Calculated properties

When RhAl3 (space group Pm-3m) is calculated with PET-MAD-S 1.6 (machine-learned potential), the lowest zone-center optical phonon frequency (negative if imaginary) is 147.1 cm^-1.

We ran PBEsol on Pb2HfTiO6 (space group P4mm) and found that its lowest zone-center optical phonon frequency (negative if imaginary) is 34.63 cm^-1 and its average ε∞ is 6.554.

When Mg6SnAs (space group Amm2) is calculated with PET-OMat-S (machine-learned potential), the lowest zone-center optical phonon frequency (negative if imaginary) is 46.57 cm^-1.

When Sc2InGaO6 (space group R3) (+3% uniaxial strain along [1-100], other dimensions held) is calculated with r²SCAN, the lowest zone-center optical phonon frequency (negative if imaginary) is 144.1 cm^-1, the average ε∞ is 4.385 and the static refractive index n(0) averaged over directions is 2.094.

We ran PET-OMat-S (machine-learned potential) on Pd2Au3In2Sn3 (space group P2/m) (remark: doubtful: it relaxed to a cell whose proportions differ from the given one's by over 8%) and found that its lowest zone-center optical phonon frequency (negative if imaginary) is 12.99 cm^-1.

When MgZnO2 (space group P3m1) is calculated with rigid-ion Morse (force field), the lowest zone-center optical phonon frequency (negative if imaginary) is 135.8 cm^-1.

When SrAg2ZrS4 (space group Cmm2) is calculated with r²SCAN, the lowest zone-center optical phonon frequency (negative if imaginary) is 39.55 cm^-1.

We ran PBEsol on wurtzite LiBr (space group P63mc) and found that its lowest zone-center optical phonon frequency (negative if imaginary) is 43.17 cm^-1, its average ε∞ is 2.845, its static refractive index n(0) averaged over directions is 1.687 and its ne − no is 0.013. In experiments on LiBr (Fm-3m), the electronic permittivity is 3.161 and the refractive index is 1.784 (at 589.3 nm).